r2SCAN+U gives Fe3InO6 (iron indium oxide) (Cm, No. 8) a highest magnetic moment on any atom of 3.93 Bohr magnetons, a volume magnetization μ_0M of 0.00 T and a lowest energy among non-FM spin configurations, referenced to FM of -185.8 meV per magnetic atom.
r2SCAN meta-GGA gives Ba2OTe (P4/nmm) an atomic volume of 32 A^3/atom. As measured, Ba2OTe (P4/nmm) has a volume of 31.49 Å³/atom (200 K, diffraction).
r2SCAN+rVV10 predicts that the (11-20) facet of LiBiSe2 (lithium bismuth selenide) (P3m1, No. 156) has a surface energy γ of 0.5 J/m^2.
r2SCAN meta-GGA gives SrAlO2F (P3, No. 143) a net spin moment of 0.0 μ_B/atom.
r2SCAN meta-GGA predicts that La2Cr2B3 (lanthanum chromium boride) (R-3m, No. 166) has a highest magnetic moment on any atom of 2.80 Bohr magnetons, a volume magnetization μ_0M of 0.00 T, a Fermi-level spin polarization magnitude of 0.00 % and a lowest energy among non-FM spin configurations, referenced to FM of -183 meV per magnetic atom.
r2SCAN+U gives cuprous ferrite (CuFeO2) (I-4m2, No. 119) a ΔH_f of -1.2 eV per atom. In experiments on CuFeO2 (R-3m), the formation enthalpy is -122.5 kcal/mol (298 K).
r2SCAN meta-GGA gives magnesium dimolybdate (MgMo2O7) (P-1, No. 2) a D_calc of 4.26 g/cm^3, an energy above the lowest-energy combination of other phases of 72 meV per atom and a cohesion energy of 5.54 eV per atom.
HSE06 with spin-orbit coupling predicts that Cs2Ag2CdAs2 (C2/m) has a HSE06 direct–fundamental gap difference including SOC of 0.00 eV and a SOC-induced band gap narrowing (HSE06) of 0.00 eV.
r2SCAN meta-GGA predicts that Y2TiAl intermetallic (Immm, No. 71) (remark: the magnetic order is undecided) has a net spin moment of 0.2 μ_B/atom.
r2SCAN meta-GGA predicts that GeIr2O6 (P4_2/mnm, No. 136) has a net spin moment of 0.0 μ_B/atom.
r2SCAN meta-GGA gives monoclinic gallium(II) telluride a theoretical energy band gap of 1.5 eV. When it is measured, the band gap is 1.66 eV (layered, 300 K).
r2SCAN meta-GGA predicts that In4WO5 (indium tungsten oxide) (P2_1/c, No. 14) has a ΔH_f of -1.5 eV per atom.